First-principles data

Formula; Symmetry; System; Functional; Incompressibility [GPa]; experiment
LaLuF6; P2/m; -; GGA-PBE; 67; -
LuSc2N3; Immm; -; MACE-MPA-0 (machine-learned potential); 193; -
Al2AsSb; P-4m2; -; MACE-MPA-0 (machine-learned potential); 60; -
Pb3C2Ge; I-4m2; -; PET-OMat-S (machine-learned potential); 58; -
Ni8GeSi7; Pm; -; SevenNet-0 (machine-learned potential); 161; -
BaTiO3; P4mm; same cell size and shape as PbTiO3; GGA-PBE; 68; unstrained BaTiO3 (P4mm): bulk modulus = 162 GPa
HfTiO2; P-6; -; SevenNet-l3i5 (machine-learned potential); 218; -
GaN; -; -; PW91; 186; bulk modulus = 210 GPa (isotropic average of measured elastic constants)
Mo; -; -; GGA-PBE; 258; bulk modulus = 262.6 GPa (bcc, 298 K)
Cd2SeTe; R3m; same cell size and shape as Hg2SeTe; Stillinger-Weber (force field); 47; -
InN; F-43m; at 3 GPa; GFN1-xTB (tight binding); 91; InN (wurtzite, P63mc): bulk modulus = 125.5 GPa (fitted with unusually high pressure derivative 12.7, angle-dispersive X-ray diffraction)
GeSiP2O; Cc; -; GGA-PBEsol; 33; -
Sc2AlN3; P-3m1; -; GGA-PBE; 212; -
PrSmO3; P2/m; -; SevenNet-l3i5 (machine-learned potential); 124; -
CsLuC2O6; C2/c; -; GGA-PBEsol; 38; -
ZnLi; Pm-3m; -; r²SCAN; 39; -
fluorite-type CoSi2; Fm-3m; -; DFT-LDA; 202; CoSi2 (Fm-3m): bulk modulus = 158 GPa (298 K, 660 A film on Si(100), from fitted C11 and C12, Brillouin scattering)
MnMo2CoGe2; P3m1; -; SevenNet-l3i5 (machine-learned potential); 176; -
MnFeNi; P3m1; -; MEAM (force field); 164; -
Ca2HgSb; Fm-3m; -; DFT-LDA; 52; -
NiCdTi2O6; R3; -; CHGNet 0.3.0 (machine-learned potential); 129; -
Li3In; Fm-3m; on the lattice of Li3Cd; MACE-MPA-0 (machine-learned potential); 24; -
Hg4SeS3; P-43m; -; PET-OMat-S (machine-learned potential); 48; -
CaF2-type PtAl2; -; -; GGA-PBEsol; 138; -
In2AlBi3; P3m1; -; SevenNet-0 (machine-learned potential); 31; -
ErFeNiSi2; I-4m2; -; MACE-MPA-0 (machine-learned potential); 134; -
HfGeO4; Cmmm; -; DFT-LDA; 245; HfGeO4 (I41/a): bulk modulus = 242 GPa (high-pressure angle-dispersive powder X-ray diffraction)
simple cubic Sn; -; -; GGA-PBE; 44; Sn (I41/amd): bulk modulus = 58.2 GPa (cast)
BP; P63/mmc; -; r2SCAN+rVV10; 73; BP (F-43m): bulk modulus = 173 GPa
In7GaAsSb7; R3m; -; PET-OMat-S (machine-learned potential); 39; -
In6NSb5; P-4m2; -; PET-OMat-S (machine-learned potential); 42; -
TiSiO4; Fmmm; -; SevenNet-0 (machine-learned potential); 98; -